formula	space group	experiment	method	isotropic shear modulus [GPa]	Young's modulus of a randomly oriented polycrystal [GPa]	Poisson's ratio of a randomly oriented polycrystal	elastic tensor component C11 [GPa]	elastic tensor component C12 [GPa]	elastic tensor component C13 [GPa]
chalcopyrite CdSnAs2	I-42d	Young's modulus = 75.3 GPa	r2SCAN+D4	25.7	67.1	0.304	79.3	45.8	46.4
scheelite-type calcium molybdenum oxide	I41/a, no. 88	shear modulus = 39.84 GPa (293 K, Hill average from single-crystal elastic constants), Young's modulus = 103 GPa, Poisson's ratio = 0.286 (tetragonal, single crystal, 298 K, Hill average of single-crystal constants, adiabatic, ultrasonic pulse), C11 = 145 GPa (tetragonal 4/m, single crystal), C12 = 66 GPa (tetragonal 4/m, single crystal), C13 = 46.6 GPa (tetragonal, single crystal, 298 K)	AM05	34.9	90.6	0.299	135	56.2	45.5
rock-salt calcium monoselenide	Fm-3m, no. 225	-	vdW-DF-cx	35.4	86.4	0.220	120	17.0	17.0
V2GeC	P63/mmc	-	HSEsol	126	320	0.268	342	153	179
B1 lithium hydride	-	shear modulus = 36.5 GPa (polycrystal, 298 K, 7Li isotope, Voigt average of single-crystal constants, ultrasound), Young's modulus = 77.6 GPa (powder, ultrasonic pulse-echo), Poisson's ratio = 0.106 (isotropic average of measured elastic constants), C11 = 66.33 GPa (single crystal, 298 K, natural Li isotopes, adiabatic), C12 = 14.9 GPa (298 K, adiabatic, 7Li isotope)	r2SCANh	44.9	95.4	0.0628	84.1	12.5	12.5
B2 YMg	Pm-3m, no. 221	shear modulus = 26.8 GPa (Voigt average from measured stiffnesses), C11 = 53.3 GPa, C12 = 36.4 GPa	revTPSS	23.6	60.0	0.268	56.2	36.6	36.6
hcp osmium	-	shear modulus = 275.2 GPa (single crystal, Hill average of measured single-crystal constants), Young's modulus = 675.2 GPa (single crystal, Hill average of measured single-crystal constants), Poisson's ratio = 0.24 (293 K), C11 = 749.5 GPa (single crystal, 300 K), C12 = 229.9 GPa (single crystal, 300 K), C13 = 217.8 GPa (single crystal, 300 K)	PBEsol	283	697	0.233	796	244	237
AuGa2	Fm-3m	-	optB88-vdW	15.5	42.9	0.387	77.6	56.4	56.4
Ta2AlC MAX phase	P63/mmc, no. 194	shear modulus = 121 GPa (polycrystal, experiment), Young's modulus = 292 GPa (polycrystal, experiment), Poisson's ratio = 0.2 (211 MAX phase)	LAK	128	319	0.242	355	138	129
B1 magnesium monosulfide	-	-	BEEF-vdW	52.8	128	0.212	137	42.6	42.6
titanium aluminium carbide 312	P63/mmc, no. 194	shear modulus = 124 GPa, Young's modulus = 297 GPa, Poisson's ratio = 0.2 (295 K, pulse-echo ultrasound)	B3LYP	135	318	0.177	376	76.3	67.1
Be3Mn4Si3O12S	P-43n, no. 218	-	r2SCAN+D4	46.0	123	0.335	172	101	101
alpha-lanthanum metal	-	shear modulus = 14.3 GPa (α, dhcp), Young's modulus = 39 GPa (298 K), Poisson's ratio = 0.288 (A3 (hexagonal))	rVV10	15.9	40.2	0.261	50.6	20.3	13.5
CuAu-type NbIr	-	Young's modulus = 268 GPa (L1_0)	B3LYP	97.3	260	0.334	423	167	176
Nb	Im-3m	shear modulus = 37.5 GPa (bcc, polycrystal, 298 K, commercial purity), Young's modulus = 105 GPa (293 K, isotropic aggregate), Poisson's ratio = 0.4 (bcc, 298 K), C11 = 245 GPa (bcc), C12 = 135 GPa (single crystal, 300 K)	OFR2	28.7	81.8	0.424	250	144	144
scheelite-type hafnium germanate	-	-	vdW-DF2	87.5	228	0.303	368	147	116